Calculated properties

Calculations on Ta₃TiMo₂ in P4/mmm with SCAN yield a volume of 16.7 Å³/atom.

Calculations on AcKSe₂ in R3̄m ((0001) plane strained biaxially by -1%) with DFT-HSE06 yield a calculated smallest direct gap of 3.532 eV.

With DFT-HSE06, we obtain for AgAsSe in P3̄m1 an energy of formation of 0.05 eV/atom.

Calculations on molybdenum mononitride in P6₃/mmc ((112̄0) plane strained biaxially by +1.2%) with DFT-r2SCAN yield a strain normal to the (11-20) plane of -0.754 %.

Calculations on Cs₂BiOF₅ in I4mm with evGW0@r2SCAN yield a calculated smallest direct gap of 5.605 eV.

With DFT-PBEsol, we obtain for Zr₂Ti₃Ir in R3̄m (remark: without LO-TO splitting) a top optical phonon of 347 cm-1.

With DFT-PBEsol, we obtain for Cu₂InAlTe₂Se₂ in P1 a bulk modulus of 60 GPa.

With DFT-r2SCAN, we obtain for Sc₂NiZn₃ in R3̄m a density of states within about 0.2 eV of the Fermi level of 0.621 states/eV per atom, a Drude plasma energy (mean over directions) of 4.698 eV, a Drude plasma energy (in the basal plane) of 4.782 eV, a Drude plasma energy (along c) of 4.526 eV, a resistivity times mean free path, ρλ (mean over directions) of 10.83 10⁻¹⁶ Ω m² and a resistivity times mean free path, ρλ (in the basal plane) of 10.54 10⁻¹⁶ Ω m².

Calculations on KTlLi4Nb2S8 in Pm with DFT-PBEsol yield an energy of formation of -1.05 eV/atom.

With DFT-PBEsol, we obtain for magnesium metagermanate ilmenite ((101̄0)-plane biaxial strain: +3%, cell clamped out of plane) a lowest optical phonon at the zone centre (negative if imaginary) of 178.8 cm⁻¹.

With DFT-r2SCAN, we obtain for TiZrGe in I4/mmm a volume of 18.3 Å³/atom.

Calculations on YPt₂Sn in Fm3̄m with r2SCAN-L yield a volume of 19.8 Å³/atom.

Calculations on CsLuCdBr₆ in P312 with DFT-PBEsol (remark: without LO-TO splitting) yield a top optical phonon of 174 cm-1.

When Mn3SnN (Pm-3m) is measured, the ordered moment is 2.5 μB (powder, for Mn, 250 K, neutron diffraction). Calculations on antiperovskite Mn₃SnN with DFT-r2SCAN yield a density of states within about 0.4 eV of the Fermi level of 0.698 states/eV per atom, a spin polarisation near the Fermi level of -56.68 % and a largest spin moment on one atom of 3.321 μB.

With DFT-PBEsol, we obtain for B₂Al₂N₃As in Cmm2 (remark: without LO-TO splitting) a top optical phonon of 851 cm-1.

With QSGW, we obtain for AsP₃ in R3 a calculated band gap of 1.65 eV.

Calculations on Hf₃RuZn₂ in P4/mmm with LAK (remark: doubtful: the cell isn't fully relaxed) yield a density of states within about 0.2 eV of the Fermi level of 0.270 states/eV per atom.

With DFT-r2SCAN, we obtain for lithium hexahydridoplatinate(IV) in Fm3̄m a lowest optical phonon at the zone centre (negative if imaginary) of 45.19 cm⁻¹, a mean electronic relative permittivity of 3.847, a long-wavelength refractive index (mean over directions) of 1.961 and a birefringence (extraordinary less ordinary index) of 0.000.

With r2SCAN+D3(BJ)-ATM, we obtain for NbMoSi4 in C2/m an energy of formation of -0.48 eV/atom.

Calculations on HfPbGe₂O₈ in Pmmm with DD-RSH-CAM yield a calculated band gap of 3.27 eV.

Calculations on CuIn₂SbSe₂ in I4̄m2 (lattice parameters set to CuIn₂AsSe₂ values) with DFT-PBEsol (remark: without LO-TO splitting) yield a top optical phonon of 220 cm-1.

Calculations on BSi₂As in I4̄2d ((100)-plane biaxial strain: +1%, cell clamped out of plane) with SOGGA (remark: without LO-TO splitting) yield a top optical phonon of 734 cm-1.

With DFT-PBEsol, we obtain for YGa₄AlN₆ in P3m1 a lowest optical phonon at the zone centre (negative if imaginary) of 34.42 cm⁻¹, a mean electronic relative permittivity of 6.253, a long-wavelength refractive index (mean over directions) of 2.501 and a birefringence (extraordinary less ordinary index) of -0.076.

Calculations on Na₂CuSiS₂Se₂ in Fmm2 with DFT-HSE06 (remark: without LO-TO splitting) yield a top optical phonon of 534 cm-1.